DFT results

formula  symmetry  case  functional  remark  volume [Å³/atom]  observed
Li3AgIn2Cl6  C2, No. 5  -  DFT (PBEsol)  -  22.3  -
NbPd2Al  P4/mmm, No. 123  at 4 GPa  MACE-MPA-0 (machine-learned potential)  -  14.9  -
BaCO3  R3m, No. 160  -1% biaxial strain in the (0001) plane  rev-vdW-DF2  -  14.7  unstrained BaCO3 (Pnma): volume 15.23 Å³/atom (298 K, diffraction)
Nb2Mn3Si  R-3m, No. 166  -  hybrid DFT (HSE06)  doubtful: the cells may be in different spin or electronic states, so their differences needn't come from the stated change  15.5  -
InAlN2  R3m, No. 160  -  DFT (r2SCAN)  -  12.9  -
NbVO5  Ama2, No. 40  -  HSE03  -  20.1  -
Ba4SeTe3  Cmmm, No. 65  -  CAM-B3LYP  -  43.0  -
In2GaP3  P3m1  -0.75% biaxial strain in the (0001) plane  GFN1-xTB (tight binding)  -  24.6  -
SrAuBi  P63/mmc, No. 194  -  DFT (PBEsol)  -  28.9  volume 28.80 Å³/atom (diffraction)
Mg3Ir2Ag  P4/mmm, No. 123  -  DFT (r2SCAN)  -  15.7  -
CoCu7  Fm-3m, No. 225  -  PET-OMat-S (machine-learned potential)  not the ground state  11.7  -
SnHg4Se2Te3  Cm, No. 8  -  PET-MAD-S 1.6 (machine-learned potential)  -  30.5  -
Pt2Al  Fm-3m  -  BLYP  -  17.5  -
D022 NbAl3  I4/mmm, No. 139  -1.5% uniaxial strain along [100]  DFT (PBEsol)  -  15.5  -
SrAg2GaSn  Imm2, No. 44  -  hybrid DFT (HSE06)  -  23.9  -
Ag4Zr2Se3S3  Cm, No. 8  -  hybrid DFT (HSE06)  -  23.8  -
Al7PAs6  R3m  -  GFN1-xTB (tight binding)  -  21.6  -
W5Ti3  Pm, No. 6  -  DFT (r2SCAN)  -  16.2  -
K4Au4SeS3  Pm, No. 6  -  r²SCAN+SOC  -  31.5  -
CuAlGe2O6  R3, No. 146  at 8 GPa  SOGGA  -  9.1  -
VO  P4/nmm, No. 129  -  optB88-vdW  -  9.0  VO (Fm-3m): volume 8.74 Å³/atom (diffraction)
Mg2ZnN2  I4/mmm, No. 139  at 4 GPa  DFT (r2SCAN)  -  11.5  -
Rh4Zn3Al  I4/mmm, No. 139  -  optPBE-vdW  -  13.8  -
1T-VSe2  -  -  rVV10  -  20.8  -
orthorhombic LaTaO4  -  +1.5% biaxial strain in the (100) plane  PET-MAD-S 1.6 (machine-learned potential)  -  13.9  unstrained LaTaO4 (Cmc21): volume 13.63 Å³/atom (diffraction)
InGaAl2N4  R3m, No. 160  -3.6% biaxial strain in the (0001) plane  SCAN+rVV10  -  11.2  -
NiPtAl2  I-4m2, No. 119  -  MACE-MPA-0 (machine-learned potential)  -  13.4  -
AuPS2  Pm, No. 6  -1% biaxial strain in the (100) plane  rev-vdW-DF2  -  21.9  -
SrY2O4  Fd-3m  -  r²SCAN+rVV10  -  16.6  SrY2O4 (Pnma): volume 14.58 Å³/atom (diffraction)
CdSnO3  R3c  -  DFT (PBEsol)  -  12.4  -
InGa3PSb3  Amm2, No. 38  -  DFT (r2SCAN)  -  28.2  -
Ti3Ni3GeSi2  P-62m  -  optB86b-vdW  -  13.3  -